First-principles data

[DFT-LDA] AlGaInAs₃ (Imm2), (010)-oriented surface, thickness t = 6.2 Å: ionization potential (IP) = 5.2 eV
[PBE+D3(BJ)] AlNaSi, thin (100)-oriented layer, with a thickness of about 8 Å: ionization potential (IP) = 3.3 eV
[GGA-PBE] 3C-AlN, (110)-oriented surface, thickness t = 18.6 Å: ionization potential (IP) = 5.6 eV [measured: AlN (P63mc): ionisation energy = 9.5 eV (air-exposed epitaxial film, unchanged after sputter and anneal, synchrotron ARUPS)]
[GGA-PBEsol] baddeleyite-type TiO₂, (001)-oriented surface, thickness t = 9.9 Å (remark: doubtful: the cells may differ in a second way, such as a distortion that only some of them made, so their differences needn't come from the stated change): ionization potential (IP) = 7.7 eV [measured: TiO2 (P42/mnm): ionisation energy = 7.57 eV (single crystal, (001) face, UPS work function plus XPS valence-band edge)]
[GGA-PBEsol] B-type Sc₂O₃ (C2/m), (100)-oriented surface, thickness t = 10.8 Å: ionization potential (IP) = 5.9 eV
[DFT-LDA] Ge2SSe, sheet: ionization potential (IP) = 4.7 eV
[HSE] BiSbSe₃ (R3m), freestanding sheet, 2 ML (remark: doubtful): ionization potential (IP) = 5.7 eV
[optB88-vdW] CaCuP (P63/mmc), (11-20) surface, 4.0 Å film: ionization potential (IP) = 3.7 eV